Computed values

At the r²SCAN level, Si: silicon with 3 Au added and 1 Si removed, in charge state −1, structure dd8cf4 shows an energy relative to the starting structure of -1.13 eV.

According to our DFT code (r2SCAN), 4H-SiC:Al ([Al] = 10^17.3 cm⁻³, growth temperature 2000 °C, anion share 1) has a log₁₀ of the valence-band hole concentration in cm⁻³ of 16.95, a log10 of the compensating charge concentration in cm⁻³ of 12.86 and a supersaturation of the dopant of -2.11 eV.

At the r2SCAN ΔSCF with a full core hole level, the HO–Si–Si(O)–SH surface dimer under −1.7% strain shows an O 1s core-level shift of -0.07 eV and a Si 2p binding energy shift of the right atom of 1.05 eV.

At the r²SCAN level, the (0001) surface of CsPt2Ag [R-3m] (another cut) shows an E_surf of 0.63 J/m^2.

According to r²SCAN, GaO(OH) [#160] has a cell volume per atom of 8.8 Å³/atom. When GaO(OH) (Pnma) is measured, the volume is 8.21 Å³/atom (303 K, diffraction).

At the VASP (PBE, half hole) level, the HS–Si–NH–Si–Br dimer under +0.5% strain shows a 2p core-level shift (CLS) of the left silicon atom of 0.99 eV and a Si 2p binding energy shift of the right atom of 1.06 eV.

At the VASP (mBJ) level, GaIn3As4 at a strain of −2% shows a band-to-band radiative recombination coefficient B of 0.467 10⁻¹⁰ cm³/s, a log10 of the phononless electron Auger coefficient of -28.75 cm⁶/s and an energy of the lowest X or L valley above the Γ valley of 0.497 eV.

At the r²SCAN level, Sc2Ni2PbBi [P-4m2] shows a cell volume per atom of 20.0 Å³/atom.

At the r²SCAN level, the AcPt2Si2(113) surface [#12] shows a WF of 3.66 eV.

At the r²SCAN level, CaLaCuSi2 [Cmcm] shows a formation energy per atom of -0.64 eV per atom.

According to r²SCAN, the CaPtSi3(112) surface [#107] has an E_surf of 1.09 J/m^2.

According to r²SCAN, rutile SnO2 [P42/mnm] has a density ρ of 6.90 g/cm³, a decomposition energy ΔE_d (compound minus competing phases) of -514 meV/atom and a cohesive energy of 4.85 eV per atom. When it is measured, the density is 7 g/cm³ (cassiterite, synthetic) and the cohesive energy is 330 kcal/mol (rutile).

At the r2SCAN ΔSCF with a full core hole level, H2N–Si–Si–CH3 dimers at +0.5% strain shows a N 1s core-level shift of 0.03 eV, a 2p core-level shift (CLS) of the left silicon atom of 0.56 eV and a Si 2p binding energy shift of the right atom of 0.24 eV.

At the r2SCAN hyperfine tensor level, the singly positively charged ClV defect in cubic SiC with Sn on both a side site and a back site at a strain of (0%, +2%, −2%) shows a carbon-13 dipolar hyperfine constant b at the C1 site of 18.9 MHz.

At the r2SCAN+rVV10 level, Cs3C8 [R-3m] shows a formation energy per atom of -0.05 eV per atom.

At the r²SCAN level, the NdPaN2Se(100) surface [#58] shows an E_surf of 1.06 J/m^2.